Crystal	Space group	Case	experimental value	Theory	Remark	Result
hexagonal AgY₃S₃TeSe	P-6	-	-	PBEsol	-	atomic volume 36.1 Å³ per atom
trigonal Sn₃S₂Se	P-3m1	on the lattice of Cd3S2Se	-	r2SCAN	-	second-order elastic constant C44 86.08 GPa; VRH Poisson's ratio 0.367; longitudinal sound velocity vl (polycrystalline) 4.865 km/s; transverse sound velocity vt of the polycrystalline aggregate 2.230 km/s; Debye temperature ΘD from the average sound velocity 270.5 K
monoclinic VNbAs₂Cl₂	P2/m	-	-	r2SCAN	-	magnetic moment per atom 0.00 Bohr magnetons per atom
tetragonal Sr₂BiAsO₆	I4/m	-4.5% biaxial strain in the (001) plane	-	PBE	-	elastic strain energy 44.17 meV atom⁻¹; average in-plane stress (tensile positive) -11.59 GPa
trigonal silica (SiO₂)	P3₁21	+1.2% biaxial strain in the (0001) plane	unstrained SiO2 (quartz, P3121): density = 2.6 g/cm³ (citrine variety); unstrained SiO2 (quartz, P3221): a = 4.91, c = 5.41 Å (powder, natural mineral in iron ore, XRD Rietveld refinement)	LDA	-	length of lattice vector a 4.936 Å; c 5.370 Å; D_calc 2.642 g/cm3; average distance from each atom to its closest neighbor 1.614 Å; shortest bond length from Si to its first coordination sphere 1.614 Å; longest Si bond length in the first coordination shell 1.618 Å
Hf2ZrTiN4	Cm	+1.6% biaxial strain in the (001) plane	-	PBE	-	atomic volume 11.6 Å³ per atom
2H-SiC	P63mc	-	SiC (3C, F-43m): Debye temperature = 1200 K (300 K); SiC (phase not stated): transverse speed of sound = 7.54 km/s (ceramic, armour-grade tile, density 3.152 g/cm3, ultrasonic)	Tersoff (force field)	-	transverse sound velocity vt of the polycrystalline aggregate 7.545 km/s; Debye temperature ΘD from the average sound velocity 1135 K
monoclinic Cd₆ZnSTe₆	Cm	+0.5% biaxial strain in the (100) plane	-	PBE	-	calculated smallest direct gap 0.681 eV
YPtBi	F-43m	-4.5% biaxial strain in the (111) plane, other dimensions held	-	LDA	without LO-TO splitting	highest phonon wavenumber at q = 0 (without LO–TO splitting) 206 cm⁻¹
hcp magnesium	P6₃/mmc	+3% biaxial strain in the (10-10) plane, other dimensions held	-	r2SCAN	-	electronic DOS in a window of about ±0.2 eV centered on the Fermi energy 0.386 states/eV per atom; elastic strain energy 11.11 meV atom⁻¹; average in-plane stress (tensile positive) 2.470 GPa
cubic manganese (Mn)	Fm-3m	-	Mn (I-43m): volume = 12.20 Å³/atom (diffraction)	PBE	doubtful	atomic volume 10.8 Å³ per atom
α-tin monoxide	-	+0.8% uniaxial strain along [001]	unstrained SnO (P4/nmm): volume = 18.13 Å³/atom (296 K, diffraction)	PBE+D3(BJ)	-	atomic volume 17.6 Å³ per atom
rhombohedral LiNiOS	R3m	at 16 GPa	-	PBE	-	atomic volume 10.0 Å³ per atom
In2TeS	R-3m	-	-	PBE	-	atomic volume 26.7 Å³ per atom
ThNi2P2	P4/nmm	+2.25% biaxial strain in the (100) plane	-	SevenNet-l3i5 (machine-learned potential)	-	elastic strain energy 10.43 meV atom⁻¹; average in-plane stress (tensile positive) 4.728 GPa
InYAl2N4	P-42m	-	-	PET-OMat-S (machine-learned potential)	-	B0 145 GPa
hexagonal CaAgAs	P-62m	+0.8% biaxial strain in the (0001) plane	-	PET-MAD-S 1.6 (machine-learned potential)	-	lowest zone-center optical phonon frequency (negative if imaginary) 69.93 cm⁻¹
tetragonal ordered Mg₀.₅Zn₀.₅SiAs₂	I-4	-	-	LDA	-	hole effective mass mh* harmonically averaged over directions 0.170 m0
zinc-blende aluminum phosphide	F-43m	-	-	PW91	-	atomic volume 20.8 Å³ per atom
orthorhombic ordered Ni₂Ge₀.₅Si₀.₅	Pmmn	-0.8% uniaxial strain along [010]	-	PBE	-	length of lattice vector a 3.974 Å; b-axis length 5.002 Å; c 6.904 Å; D_calc 8.117 g/cm3; average distance from each atom to its closest neighbor 2.354 Å; shortest bond length from Ni to its first coordination sphere 2.268 Å
Hg4S3Se	P3m1	-	-	SevenNet-l3i5 (machine-learned potential)	without LO-TO splitting	highest phonon wavenumber at q = 0 (without LO–TO splitting) 260 cm⁻¹
Ca2ScVO6	I4/m	+1% biaxial strain in the (001) plane	-	LDA	-	me* 0.89 m0
orthorhombic TaWRe	Amm2	-	-	MACE-MPA-0 (machine-learned potential)	-	formation energy -0.14 eV atom⁻¹
Sc2Ge2S5	P-3m1	-	-	HSEsol	-	calculated smallest direct gap 1.320 eV